At the revPBE level, orthorhombic ytterbium(II) chloride (Pbca) shows a volume of 27.4 Å³/atom. In experiments on it, the volume is 25.61 Å³/atom (diffraction).

According to PBE+D3, rhombohedral cesium iodate (R3m) has a volume of 20.7 Å³/atom. In the lab, it shows a volume of 20.37 Å³/atom (296 K, diffraction).

At the rVV10 level, orthorhombic Na<sub>2</sub>Ga<sub>2</sub>GeS<sub>6</sub> (Fdd2) shows a volume of 23.9 Å³/atom. In experiments on it, the volume is 23.31 Å³/atom (293 K, diffraction).

At the RPBE level, monoclinic Tl<sub>2</sub>Hg<sub>3</sub>Se<sub>4</sub> (C2/c) (remark: it relaxed far from the starting structure) shows a volume of 44.6 Å³/atom. Measurements on Tl2Hg3Se4 (C2/c) find a volume of 27.26 Å³/atom (293 K, diffraction).